Calculated properties

crystal & symmetry & case & functional & remark & result & measured \\
\hline
CsTi$_{2}$OTe$_{2}$ & P4/mmm & double counting: fixed, kelvin: 600 & PBEsol+DMFT at 600 K with a fixed double counting & - & proportion of states on the magnetic ions at the poorer edge of the DMFT band gap, defined as 0 if the gap is absent or set by a broad band 0.0 % & - \\
pyrochlore Pr$_{2}$Tc$_{2}$O$_{7}$ & - & - & r²SCAN & - & E$_{form}$ -2.62 eV/atom & - \\
La$_{2}$Ac$_{3}$Sb$_{3}$As & P6$_{3}$/mcm & - & r²SCAN & - & net magnetic moment μ 0.30 μB per atom & - \\
AsSeI & P2$_{1}$/c & - & r2SCAN+D4 & - & net magnetic moment μ 0.00 μB per atom & - \\
zinc beryllium oxide (ZnBe$_{4}$O$_{5}$) & P2$_{1}$ & - & G0W0 from r2SCAN & - & minimum direct band gap E$_{g}$ (G0W0 on r2SCAN) 8.14 eV; difference between the direct and fundamental band gaps (G0W0 from r2SCAN) 0.07 eV & - \\
2H-BaNiO3 & P63/mmc & - & r2SCAN+U & - & average volume per atom 13.2 Å³/atom & volume 13.20 Å³/atom (diffraction) \\
wurtzite CdSe & P63mc & - & PBE & - & mass density 5.34 g/cm³; energy relative to the most stable decomposition products -376 meV atom⁻¹; cohesive energy 2.31 eV/atom & density 5.74 g/cm³ (300 K), cohesive energy 2.51 eV per atom (heats of formation) \\
CoF₄O₂W & Cm & - & PBE & - & net magnetic moment μ 0.00 μB per atom & - \\
HgIn$_{2}$SeS$_{3}$ & P1 & - & r2SCAN+rVV10 & - & E$_{form}$ -0.59 eV/atom & - \\
potassium nickel iron fluoride (KNiFeF$_{6}$) & P312 & - & r2SCAN+U & the magnetic order is undecided & site magnetic moment (max.) 4.09 Bohr magnetons; net magnetization 0.25 T; E(lowest non-FM order) − E(FM) -1 meV per magnetic atom & - \\
Li$_{3}$SbO$_{4}$ & P2/c & - & r²SCAN & - & computed minimum direct band gap 4.14 eV & - \\
Be$_{2}$PN$_{3}$ & Imm2 & NSP calculation & PBE & - & E$_{form}$ -0.96 eV/atom & - \\